CHGNet 0.3.0+D3(BJ) (machine-learned potential) predicts that Al2TeSe (space group R3m) has a c11 of 39.92 GPa, a c12 of 30.12 GPa, a c13 of 23.49 GPa, a c33 of 72.35 GPa and a c44 of -18.67 GPa.
PBEsol gives SnGe (space group C2/m) a density of states at the Fermi level of 0.474 states/eV per atom.
MACE-MPA-0 (machine-learned potential) predicts that HfZrPb2O6 (space group P4mm) (remark: without LO-TO splitting) has a highest-frequency Γ mode without LO–TO splitting of 736 cm-1.
PET-OMat-S (machine-learned potential) gives skutterudite IrSb3 a cell volume per atom of 26 A^3/atom. In the lab, it shows a volume of 24.76 Å³/atom (diffraction).
RPBE gives rock-salt ErSb a DOS within ~0.2 eV of EF of 8.446 states/eV per atom, an average Fermi velocity of 0.379 10⁵ m/s, a DOS spin polarization near EF of -96.29 % and a largest local spin magnetic moment μ_spin of 2.615 μB. Experimentally, ErSb (Fm-3m) has an ordered moment of 7 μB (for Er).
PBEsol predicts that ZnTe (space group P6422) (+1.5% biaxial strain in the (0001) plane) (remark: without LO-TO splitting) has a highest-frequency Γ mode without LO–TO splitting of 199 cm-1. In the lab, unstrained ZnTe (zinc blende, F-43m) shows a highest zone-centre phonon of 177 cm⁻¹ (single crystal, 300 K, off-resonance Raman).
r²SCAN gives GeSi3 (space group C2) a unit cell dimension a of 9.491 angstrom, a unit cell dimension b of 6.718 angstrom, a c of 6.716 angstrom, a density ρ of 3.437 g/cm³, a mean distance to the closest neighbouring atom of 2.343 angstrom and an interaxial angle β in the conventional cell of 134.9 deg.
PBEsol predicts that a 2D slab of ScBi2SbSe2Te4 has a valence band maximum below the vacuum level of 5.3 eV.